Computed values

Within r²SCAN+rVV10, SnSi4C3Ge2 (space group Imm2, orthorhombic) is found to have an a of 3.116 Å, a b-axis lattice constant of 3.226 Å, a unit cell dimension c of 31.79 Å, a calculated density of 4.285 g/cm³, a mean NN distance of 2.025 Å and a distance from silicon to the closest atom in its first coordination shell of 1.803 Å.

As measured, LaRh2Ga2 (P4/nmm) has a = 4.342, c = 9.917 Å (powder XRD). Within DFT-r2SCAN, LaRh2Ga2 (space group P4/nmm, tetragonal) is found to have an a of 4.334 Å, a unit cell dimension c of 10.02 Å, a calculated density of 8.543 g/cm³ and a mean NN distance of 2.647 Å.